Benchmark for C16H18Cu3N2O18P4 (P-1)

Volume: lab: 10.15 Å³/atom (295 K, diffraction) | calculated: r2SCAN+rVV10 9.71 Å³/atom